With B3PW91, we obtain for 3C-SiC (F-43m) a calculated bandgap energy of 2.94 eV. In the lab, it shows a band gap of 2.2 eV (3C, bulk).
With rev-vdW-DF2, we obtain for hexagonal TiS2 (P63mc) a calculated bandgap energy of 0.00 eV. In the lab, TiS2 (P-3m1) shows a band gap of 0.3 eV (give or take 0.1, an indirect gap, at an unstated temperature, by angle-resolved photoemission, on a nearly stoichiometric sample).
With DFT-LDA, we obtain for InY2AlN4 (P3m1) (+0.5% biaxial strain in the (0001) plane) a calculated bandgap energy of 1.17 eV.
With HSE, we obtain for tetragonal AlTlH4 (I4/mcm) (+1.5% (001) biaxial strain) a calculated bandgap energy of 0.74 eV.
With DFT-LDA, we obtain for fluorite CdF2 (Fm-3m) a calculated bandgap energy of 2.94 eV. Experimentally, it has a band gap of 8.0 eV (cubic fluorite).
Calculations on Pb2Si3C4Ge (P3m1) (+1.5% biaxial strain in the (0001) plane) with DFT-LDA yield a calculated bandgap energy of 0.00 eV.
With optB88-vdW, we obtain for rhombohedral NbZrC2 (R-3m) (uniaxial strain ε = -1.5% along [0001]) a calculated bandgap energy of 0.00 eV.
Calculations on rhombohedral AlGaO3 (R32) (uniaxial strain ε = +1.2% along [0001]) with HSE06@PBE yield a calculated bandgap energy of 5.42 eV. When AlGaO3 (alloy, R-3c) is measured, the band gap is 6.45 eV (film, XPS energy-loss onset).
Calculations on beta-HgS (F-43m) with HSE yield a calculated bandgap energy of 0.42 eV. As measured, HgS (F-43m) has an optical gap of 0.54 eV (film, absorption edge from transmission and reflection).
With revTPSS, we obtain for trigonal Pt2ZrSe6 (P-3m1) a calculated bandgap energy of 0.00 eV.
With DFT-LDA, we obtain for InAl2N3 (Cmc21) a calculated bandgap energy of 2.34 eV.
Calculations on Ru5Ni3 (Pmm2) (-3.6% biaxial strain in the (001) plane) with GGA-PBEsol yield a calculated bandgap energy of 0.00 eV.
Calculations on tetragonal Zn2AuRe (P4/mmm) with GGA-PBEsol yield a calculated bandgap energy of 0.00 eV.
Calculations on trigonal ordered HfS0.4Se1.6 (P-3m1) (+1.5% (0001) biaxial strain) with GGA-PBEsol yield a calculated bandgap energy of 0.38 eV. When unstrained HfS0.4Se1.6 (alloy, CdI2-type layered hexagonal, P-3m1) is measured, the band gap is 1.35 eV (300 K, optical absorption).
Calculations on tetragonal CuNaS (P4/nmm) (+1% (001) biaxial strain) with r²SCAN yield a calculated bandgap energy of 0.82 eV.
With PBE0@PBE, we obtain for rhombohedral ordered AlSe0.5S0.5 (R3m) a calculated bandgap energy of 2.66 eV.
With rev-vdW-DF2, we obtain for Ge2BiSb3Te8 (R3m) (-0.75% biaxial strain in the (0001) plane) a calculated bandgap energy of 0.22 eV.
With DFT-LDA, we obtain for a sheet of ScSbSeTe2 (+1% uniaxial strain along a shortest lattice vector) (remark: doubtful: the k-points may have missed a band edge, or a crossing of bands) a calculated bandgap energy of 0.73 eV.
Calculations on trigonal Cd4SSeTe2 (P3m1) with GW (G0W0@PBE) yield a calculated bandgap energy of 0.71 eV.
Calculations on Ge-II with rev-vdW-DF2 yield a calculated bandgap energy of 0.00 eV.
Calculations on orthorhombic Mg3PbS2Se2 (Cmmm) with r2SCAN+D3(BJ) yield a calculated bandgap energy of 1.71 eV.
With PBE0@PBE, we obtain for orthorhombic AlIn3P2As2 (Fmm2) (Amm2 chemical order, 50% hetero-pairs) a calculated bandgap energy of 2.00 eV.
With HSE, we obtain for rhombohedral AlScO3 (R3c) a calculated bandgap energy of 6.61 eV.
With GGA-PBE, we obtain for rhombohedral ordered Al0.5In1.5O3 (R3) (-0.8% (0001) biaxial strain) a calculated bandgap energy of 1.70 eV.